First-principles data

Q: What does DFT (PBEsol) give for Si substituting for Ge (4-fold site) in γ-Ge3N4 (space group Fd-3m) (1 in 12)?
A: The lattice constant a is 8.208 Å, the mean distance from the doped site to its 4 nearest neighbours is 1.815 Å and the change in volume per atom is -1.452 %.

Q: What does DFT (PBE) give for MnFeNi2 (space group I-4m2)?
A: The calculated band gap is 0.00 eV.

Task: estimate the WC result for a (110) film of BeAlB (about 9 Å thick).
Answer: density of states within about 0.2 eV of the Fermi level 0.109 states/eV per atom

Task: estimate the DFT (r2SCAN) result for O substituting for F in CaF2 (space group Fm-3m) (1 in 16) (remark: doubtful: the cells may differ in a second way, such as a distortion that only some of them made, so their differences needn't come from the stated change).
Answer: substitution energy 4.89 eV

Task: estimate the DFT (LDA) result for the (010) surface of TiMoPt2Ni2 (space group Cm) (5.5 Å film).
Answer: work function 4.40 eV

Task: estimate the DFT (PBE) result for F substituting for O (site 1 of 6) in monoclinic MgI2O6 (space group P21, No. 4) (F doping level: 4.17%) (remark: doubtful).
Answer: largest spin moment on one atom 0.382 μB

Task: estimate the DFT (PBEsol) result for monoclinic ordered In0.8Ga0.2Sb0.4P0.6 (space group Cm, No. 8).
Answer: density 5.216 g/cm³, mean distance to the nearest neighbour 2.540 Å, lattice constant a 22.23 Å, lattice constant b 4.259 Å, lattice constant c 6.037 Å and β of the conventional cell 105.5 °

Q: What does hybrid DFT (HSE06) give for the (11-20) face of rhombohedral ordered ZnS0.5Se0.5 (space group R3m, No. 160) (5.9 Å thick)?
A: The calculated band gap is 3.21 eV.

Task: estimate the DFT (PBEsol) result for the (0001) face of rhombohedral LiFe6Ge4 (space group R-3m, No. 166) (12.7 Å thick) (remark: not the ground state).
Answer: density of states at the Fermi level 0.740 states/eV per atom, spin polarisation near the Fermi level -70.01 % and largest spin moment on one atom 1.931 μB

Q: What does PBE+D3(BJ) give for a 2D form of rhombohedral Hg2PBr (space group R3m, No. 160) (2 layers thick) (remark: doubtful)?
A: The work function is 5.23 eV.

Task: estimate the AM05 result for S substituting for Se in AgSnSe2 (space group R-3m) (1 in 14) (remark: doubtful: it includes the strain energy of another functional's geometry).
Answer: substitution energy 0.11 eV

Q: What does PET-OMat-S (machine-learned potential) give for the (100) surface of Ca2Au2Pb (space group P4/mbm) (11.9 Å film)?
A: The surface energy is 0.69 J/m2.

Task: estimate the DFT (PBEsol) result for Pt2Pd2AlZn3 (space group Fmm2).
Answer: density 12.32 g/cm³, mean distance to the nearest neighbour 2.635 Å, lattice constant a 5.664 Å, lattice constant b 6.928 Å, lattice constant c 11.35 Å and mean distance from Zn to its 12 nearest neighbours 2.711 Å

Q: What does DFT (r2SCAN) give for trigonal In2AlP2As (space group P3m1, No. 156)?
A: The lattice constant a is 4.117 Å and the lattice constant c is 10.12 Å.

Task: estimate the PET-OMat-S (machine-learned potential) result for S substituting for As (site 2 of 5) in GaAl4As5 (space group R3m) (1 in 15).
Answer: substitution energy -0.22 eV

Task: estimate the RPBE result for Li2LuCl5 (space group I4/m) (remark: doubtful: it includes the strain energy of another functional's geometry).
Answer: energy of formation -1.88 eV/atom

Task: estimate the DFT (PBE) result for the (11-20) face of trigonal ordered Cd0.5Zn0.5Te (space group P3m1, No. 156) (4.5 Å thick).
Answer: ionization energy 5.61 eV

Q: What does DFT (PBEsol) give for a (11-20)-oriented film of ScYN2 (thickness ~8 Å, Ga replacing the outermost Sc atoms)?
A: The mean distance to the nearest neighbour is 2.029 Å, the height between the outermost atoms is 5.968 Å and the distance from a replaced site to the nearest atom of the rest of the film is 1.894 Å.

Task: estimate the DFT (r2SCAN) result for a neutral Al-site vacancy (site 4 of 7) in rhombohedral Al7P2As5 (space group R3m, No. 160) (56 atoms/cell).
Answer: mean outward shift of the defect site's first shell of neighbours 0.010 Å and largest shift of a host atom 0.078 Å

Task: estimate the DFT (PBEsol) result for the (11-20) surface of PtAs (space group P63/mmc) (5.8 Å film).
Answer: surface energy 0.86 J/m2

Task: estimate the EAM (force field) result for the (100) face of orthorhombic ordered W0.5Mo0.5 (space group Cmmm, No. 65) (6.3 Å thick).
Answer: surface energy 2.77 J/m2

Q: What does LDA (VWN) give for 1T-TiSe2 (space group P-3m1)?
A: The calculated band gap is 0.00 eV.
As measured, it has a band gap of 0.07 eV (1T, normal state (1x1x1), 300 K, earlier equilibrium experiments).

Task: estimate the HSE06+D3(BJ) result for the (010) surface of InAl2AsSb2 (space group Cm) (4.4 Å film).
Answer: electron affinity 3.46 eV

Task: estimate the DFT (LDA) result for monoclinic TiGeSi (space group C2/c, No. 15).
Answer: density of states within about 0.2 eV of the Fermi level 0.374 states/eV per atom